DFT results

We ran BEEF-vdW on Au2 In2 Sb1 (P3m1, #156) (at 1 GPa) and found that its volume is 25.9 Å³ per atom.
We ran r2SCAN meta-GGA on Al4 As1 B1 N4 (R3m, #160) (at 1 GPa) and found that its volume is 11.6 Å³ per atom.
We ran rVV10 on C16H4F6P2Te2 (P-1, #2) and found that its volume is 13.4 Å³ per atom.
When ZrTiPd2Si2 (P-4m2) is calculated with rSCAN, the volume is 17.7 Å³ per atom.
We ran DFT (PBEsol) on As2 Bi1 P3 Y6 (C2/m, #12) and found that its volume is 23.8 Å³ per atom.
We ran SG4 on Mo1 Ni8 V1 (Pmmm, #47) and found that its volume is 11.1 Å³ per atom.
When Bi2 Hf6 Hg1 (P-62m, #189) is calculated with r²SCAN+rVV10, the volume is 22.3 Å³ per atom.
When InGa3P3Sb (P3m1) is calculated with DFT (PBEsol), the volume is 23.4 Å³ per atom.
We ran HSE06 hybrid DFT on Cd2Zn3Se5 (I-4m2) and found that its volume is 25.4 Å³ per atom.
When Sr2AuZn (P21/m) is calculated with DFT (PBEsol), the volume is 29.2 Å³ per atom.
When half-Heusler YNiBi (+2% biaxial strain in the (001) plane) is calculated with r2SCAN meta-GGA, the volume is 23.1 Å³ per atom.
We ran DFT (PBEsol) on Nb1 Te1 (P63/mmc, #194) (+2% biaxial strain in the (11-20) plane) and found that its volume is 23.0 Å³ per atom.
When Li2BeSn (F-43m) is calculated with SevenNet-0 (machine-learned potential), the volume is 14.8 Å³ per atom.
We ran TM on Mo4 Pt1 Rh1 (F-43m, #216) and found that its volume is 15.6 Å³ per atom.
When Cu4 Mn1 S5 (I-4, #82) (+1% biaxial strain in the (001) plane) is calculated with DFT (PBEsol), the volume is 17.0 Å³ per atom.
We ran r2SCAN meta-GGA on Al1 K1 Mg2 Te4 (I-42m, #121) and found that its volume is 34.4 Å³ per atom.
We ran r2SCAN meta-GGA on Al1 S4 W1 (Cmmm, #65) and found that its volume is 19.0 Å³ per atom.
When Co1 Ge2 Ir1 Ta2 (Pmc21, #26) (+2.4% biaxial strain in the (100) plane) is calculated with r2SCAN meta-GGA, the volume is 15.0 Å³ per atom.
When GaAl3P2As2 (Amm2) (-2.4% biaxial strain in the (010) plane) is calculated with r2SCAN meta-GGA, the volume is 20.9 Å³ per atom.
When TaIr3 (Pm-3m) is measured, the volume is 14.70 Å³/atom (diffraction). We ran r²SCAN+D3(BJ) on TaIr3 (R-3m) and found that its volume is 14.7 Å³ per atom.
We ran DFT (PBEsol) on Al1 Au2 (C2/c, #15) and found that its volume is 16.5 Å³ per atom.
We ran r2SCAN meta-GGA on Ba1 Pb6 (Cmcm, #63) and found that its volume is 37.3 Å³ per atom.
We ran DFT (PBEsol) on Ca1 Sb2 Zn1 (I4/mmm, #139) and found that its volume is 24.6 Å³ per atom.
We ran DFT (PBEsol) on Ag3 Fe1 Ni12 (P4/mmm, #123) and found that its volume is 11.6 Å³ per atom.